Simulation summary

Formula	Symmetry	Case	Functional	Remark	Volume [Å³/atom]	lab value
Cu1 Na1 Se1	P63/mmc	-	DFT-r2SCAN	-	20	Cu1 Na1 Se1 (P4/nmm): volume = 19.11 Å³/atom (diffraction)
C2 Nb1 Ti1	P-6m2	-	DFT-HSE06	-	12	-
Mo3 Ni1	Pm-3n	-	DFT (LDA)	-	14	-
O2 Si1	P21/c	-2.4% biaxial strain parallel to (001)	optPBE-vdW	-	13	unstrained O2 Si1 (P3221): volume = 12.56 Å³/atom (diffraction)
Al2 Ga1 V3 Zn6	C2/m	4 GPa	PET-OMAD-S (machine-learned potential)	-	13	-
ordered Mg0.2Hg0.8Te	R3m	-	DFT-PBEsol	-	34	-
Ca2 Cu2 In1	Immm	-	HSEsol	-	22	-
Fe2 Na2 O1 Se2	I4/mmm	-	DFT-r2SCAN	-	17	-
As1 N1	C2/m	-	r2SCAN+D3(BJ)	-	23	-
scheelite-type HfSiO4	I41/a	-	AM05	-	10	HfSiO4 (I41/amd): volume = 10.73 Å³/atom (diffraction)
MgPb3Sn2Te6	C2/m	at 2 GPa	DFT-PBEsol	-	30	-
KNa4CuO2Se	P4/mmm	+3% uniaxial strain along [001]	r2SCAN+rVV10	-	21	-
SiS	Cmc21	-	rVV10	-	22	-
Ca4 O10 Zr3	I4/mmm	-	DFT-HSE06	-	14	-
In2AlNAs2	P3m1	-	r2SCAN+SOC	-	22	-
Cs2LiInCl6	P-3m1	+0.75% uniaxial strain along [1-100]	PET-OMat-S (machine-learned potential)	-	31	unstrained Cs2LiInCl6 (R-3m): volume = 28.02 Å³/atom (diffraction)
K1 Li1 P1 Rb1	P63mc	-	HISS	doubtful: it relaxed to a cell whose proportions differ from the given one's by over 8%	30	-
Re1 S3 Te1 V1	P3m1	-	optB88-vdW	-	20	-
Sc2 Te3	C2/c	6 GPa	DFT-r2SCAN	-	27	Sc2 Te3 (Fddd) at ambient pressure: volume = 29.41 Å³/atom (298 K, diffraction)
C2 In1 Sn1 Y6	Fm-3m	-	MACE-MPA-0 (machine-learned potential)	-	23	-
rocksalt MgSe	Fm-3m	-3% biaxial strain parallel to (001)	PET-OMAD-S (machine-learned potential)	-	19	-
C1 Hf1 In1 Ta1	P-3m1	-	DFT (LDA)	-	16	-
Pd4Te	P-421c	-	PET-MAD-S 1.6 (machine-learned potential)	-	17	-
In1 Ru1 Sc2	P4/mmm	-	r2SCAN+SOC	-	19	volume = 19.23 Å³/atom (293 K, diffraction)
F6 Rh1 Sr1	R-3	-	r2SCAN+rVV10	-	15	-
delta-WN	P-6m2	-	PET-OMat-S (machine-learned potential)	-	10	volume = 10.23 Å³/atom (diffraction)
Bi1 Rb1 S2	R3m	-	DFT-HSE06	-	29	-
ordered Ba0.5Sr0.5AuP	Imm2	-	DFT-r2SCAN	-	25	-
ordered In0.5Ga0.5As	P3m1	-	DFT-PBEsol	-	25	-
Ag5 Al1	P4/mmm	-	HISS	-	17	-
Ag1 Ti4	I4/mmm	-	EAM (force field)	-	18	-
Li2 Na1 O4 V1	I-42m	-	MS2	-	11	-